Computed values

When 3R-indium monoselenide is calculated with r²SCAN+D3(BJ)-ATM, the atomic volume is 30 Å³/atom. We ran GGA-PBE on LiBeP (P4/nmm) (+1.5% biaxial strain in the (001) plane) and found that its perpendicular strain ε⊥ along the (001) normal is -0.638 %. We ran GGA-PBE on a sheet of Zr2HfSnTe8 (under an in-plane biaxial strain of +0.8%) and found that its electron work function is 5.3 eV. When CaCl2-type vanadium dioxide is calculated with GGA-PBE, the electronic DOS in a window of about ±0.4 eV centered on the Fermi energy is 0.533 states/eV per atom, the spin polarization around the Fermi energy is 91.36 %, the max. atomic spin moment ms is 1.037 μ_B and the energy relative to the Pnma phase is -27.65 meV/atom. We ran vdW-DF-cx on monoclinic ordered K0.5Na0.5CrSe2 (C2/m) (alternating spin-up and spin-down (010) planes) and found that its atomic volume is 22 Å³/atom. We ran GGA-PBE on nickeline (nickel arsenide) and found that its lowest ω_opt(Γ) (< 0 if imaginary) is 108.4 cm⁻¹. When rhombohedral LuAl2GaO6 (R3) is calculated with GGA-PBE, the atomic volume is 10 Å³/atom. When SnGe2Te3 (P4/mmm) is calculated with MACE-MPA-0 (machine-learned potential), the atomic volume is 29 Å³/atom. We ran GGA-PBE on InGaO3 (I4/mcm) (at 3 GPa) and found that its atomic volume is 11 Å³/atom. In experiments on InGaO3 (P63/mmc) at ambient pressure, the volume is 11.42 Å³/atom (diffraction). When 4H-silicon carbide (P63mc before relaxation) is calculated with SevenNet-l3i5+D3(BJ) (machine-learned potential), the ΔEf is -0.3 eV atom⁻¹. Experimentally, it has a formation enthalpy of -0.345 eV/atom (4H). When monoclinic Ga2AlPAs2 (Pm) (under biaxial strain of +2% in the (001) plane, other dimensions fixed) is calculated with GGA-PBEsol, the calculated lowest direct band-gap energy E_dir is 0.864 eV. When monoclinic Cu3Sn2Sb2 (Cm) is calculated with PET-OMat-S (machine-learned potential), the K0 is 68 GPa.